[HSE06] CsAgZnSe2 (#67), at the lattice parameters of CsAuZnSe2: mean electron effective mass = 0.27 m_e
[SCAN+rVV10] RbNa2VO4 (I-42m), on the lattice of KNa2VO4 (remark: doubtful): hole mass (harmonic mean over directions) = 3.201 m_e
[r²SCAN] HfW2Si2C5 (#160): formation energy = 0.16 eV/atom
[r2SCAN+D3(BJ)] La3Al15Ge5O37 (#9) (remark: doubtful: the cell isn't fully relaxed): formation energy = -2.93 eV/atom
[SevenNet-0 (machine-learned potential)] Sc6In2BN (#123): volume = 19.2 Å³/atom
[vdW-DF2] NiPt (#10), +2% strain applied along the [001] axis: density of states within about 0.4 eV of the Fermi level = 1.504 states/eV per atom, spin polarisation near the Fermi level = -33.99 %, largest spin moment on one atom = 0.666 μB; vs observed: unstrained Ni0.5Pt0.5 (alloy, Fm-3m): ordered moment 0.28 μB (for Ni, magnetic diffuse neutron scattering)
[PBEsol] Ag4IrNiAl6 (#99): formation energy = -0.30 eV/atom
[r2SCAN+D3(BJ)] C4H5N3O5 (#2), at 1 GPa (remark: doubtful): mean electron effective mass = 4.77 m_e